{"compound": "intermetallic YScCu", "space_group": "P4/nmm, #129", "method": "GGA-PBEsol", "E_form [eV/atom]": -0.15}
{"compound": "intermetallic TiNb2", "space_group": "I4/mmm, #139", "method": "r²SCAN", "ρ [g/cc]": 7.316, "average nearest-neighbor distance ⟨dNN⟩ [angstrom]": 2.815, "unit-cell edge length a [angstrom]": 3.309, "lattice parameter c [angstrom]": 9.688, "⟨d⟩ from the Nb site to its 13 NNs [angstrom]": 3.004}
{"compound": "titanium vanadium molybdenum carbide (Ti6VMoC4)", "space_group": "R3m, #160", "method": "r²SCAN", "resistivity ρ at 300 K [micro-ohm cm]": 66.9}
{"compound": "CdAl2Te2Se2", "space_group": "C2, #5", "method": "r²SCAN", "cell volume per atom [Å^3/atom]": 29.6}
{"compound": "Ba2RhTaO6", "space_group": "Fm-3m", "method": "GGA-PBEsol", "remark": "doubtful", "electron band mass [m₀]": 0.44}
{"compound": "barium vanadium nickel phosphide (BaVNiP2)", "space_group": "I-4m2, #119", "method": "GGA-PBEsol", "density of states N(E) averaged over approximately EF ± 0.2 eV [states/eV per atom]": 0.452, "degree of spin polarisation around EF [%]": 49.28, "largest single-site spin moment (m_max) [μB]": 0.865}
{"compound": "intermetallic LaYCo", "space_group": "Immm, #71", "method": "r²SCAN", "remark": "without LO-TO splitting", "top zone-centre optical mode [cm-1]": 179}
{"compound": "Si5Ge3", "space_group": "Cm", "method": "HSE", "cell volume per atom [Å^3/atom]": 21.0}
{"compound": "In3AlN4", "space_group": "R3m", "method": "HSE", "calculated direct gap Eg,dir [eV]": 1.127}
{"compound": "Mg2Sb3As", "space_group": "C2", "method": "HSE12s", "S-wave velocity of the polycrystalline material [km/s]": 1.921, "Debye temperature from elastic wave velocities [K]": 207.2}
{"compound": "Cd3HgSb4As4", "space_group": "R3m, #160", "method": "r²SCAN", "cell volume per atom [Å^3/atom]": 25.6}
{"compound": "Bi3S3O2", "space_group": "I4/mmm", "method": "r2SCAN+D3(BJ)", "calculated direct gap Eg,dir [eV]": 0.553}
{"compound": "intermetallic CaMg2La", "space_group": "Fm-3m, #225", "method": "r²SCAN", "unit-cell edge length a [angstrom]": 7.952, "ρ [g/cc]": 3.006, "average nearest-neighbor distance ⟨dNN⟩ [angstrom]": 3.443}
{"compound": "ordered Mg0.25Cd0.75Te", "space_group": "Pmm2, #25", "system": "+2.4% shear strain between [001] and [010]", "method": "WC", "total energy per atom referenced to zero strain [meV/atom]": 1.084, "shear component of the stress tensor [GPa]": 0.422}
{"compound": "cesium lutetium selenide (CsLuSe2)", "space_group": "P63/mmc, #194", "method": "r2SCAN+D3(BJ)-ATM", "wavenumber of the lowest-lying optical phonon at the Brillouin zone centre (negative if imaginary) [cm-1]": 30.97, "ε∞ (isotropic average)": 5.186, "static refractive index n(0) averaged over directions": 2.277, "birefringence (ne − no)": -0.155}
{"compound": "Mo2Sn3Sb", "space_group": "Fmm2", "method": "PET-OMat-S (machine-learned potential)", "modulus of rigidity (Hill average) [GPa]": 73.70, "E_Hill [GPa]": 182.5, "ν_VRH": 0.238, "longitudinal wave velocity of the polycrystalline aggregate [km/s]": 4.931, "S-wave velocity of the polycrystalline material [km/s]": 2.892, "Debye temperature from elastic wave velocities [K]": 345.8}
{"compound": "Cu3SbS4", "space_group": "P-43m, #215", "experimental value": "Cu3SbS4 (I-42m): volume = 19.55 Å³/atom (diffraction)", "method": "r²SCAN", "cell volume per atom [Å^3/atom]": 19.4}
{"compound": "cesium lithium platinum oxide (Cs2Li2PtO4)", "space_group": "C2/m, #12", "method": "HSE", "calculated E_gap [eV]": 2.37}
{"compound": "intermetallic DyAg3Ga2", "space_group": "P6/mmm, #191", "method": "r²SCAN", "largest single-site spin moment (m_max) [μB]": 4.582}
{"compound": "W2Mo2S7Se", "space_group": "P3m1, #156", "system": "+0.75% biaxial strain in the (0001) plane", "method": "GFN1-xTB (tight binding)", "remark": "doubtful: it relaxed to a cell whose proportions differ from the given one's by over 8%", "total energy per atom referenced to zero strain [meV/atom]": 1.282, "average in-plane stress (tensile positive) [GPa]": 1.536}
{"compound": "TiPt2S3Se3", "space_group": "P3m1, #156", "method": "optB86b-vdW", "calculated E_gap [eV]": 0.00}
{"compound": "Au2ZnSnS3Te", "space_group": "Cm, #8", "method": "PET-MAD-S 1.6 (machine-learned potential)", "E_form [eV/atom]": -0.31}
{"compound": "infinite-layer SrCuO2", "space_group": "P4/mmm", "experimental value": "SrCuO2 (Cmcm): highest zone-centre phonon = 580 cm⁻¹ (single crystal, polarized far-infrared reflectivity fit)", "method": "GGA-PBEsol", "remark": "without LO-TO splitting", "top zone-centre optical mode [cm-1]": 519}
{"compound": "intermetallic Ti2MoPt", "space_group": "Fm-3m, #225", "method": "BEEF-vdW", "cell volume per atom [Å^3/atom]": 15.6}
{"compound": "LiIn2SbTe2", "space_group": "I-4m2, #119", "system": "-1.5% biaxial strain in the (110) plane", "method": "r²SCAN", "cell volume per atom [Å^3/atom]": 33.4}
{"compound": "PtGe2", "space_group": "Pnnm", "experimental value": "volume = 17.39 Å³/atom (diffraction)", "method": "HISS", "cell volume per atom [Å^3/atom]": 17.3}
{"compound": "CsO3I", "space_group": "R3m", "experimental value": "band gap = 4.2 eV (powder)", "method": "HSEsol", "calculated direct gap Eg,dir [eV]": 4.458}
{"compound": "ZrAg2", "space_group": "I4/mmm", "method": "optB88-vdW", "calculated E_gap [eV]": 0.00}
{"compound": "intermetallic FeRu3Al8", "space_group": "Immm, #71", "method": "GGA-PBEsol", "remark": "doubtful: it relaxed to a cell whose proportions differ from the given one's by over 8%", "E_form [eV/atom]": -0.58}
{"compound": "intermetallic Sc3NiAu2", "space_group": "P4/mmm, #123", "method": "AM05", "density of states N(E) averaged over approximately EF ± 0.2 eV [states/eV per atom]": 0.767}
{"compound": "LiNi2AsP", "space_group": "Cmcm", "method": "PET-OMat-S (machine-learned potential)", "bulk elastic modulus [GPa]": 98}
{"compound": "beryllium mercury zinc sulfide (BeHgZn2S4)", "space_group": "I-42m, #121", "method": "HSE", "calculated direct gap Eg,dir [eV]": 2.811}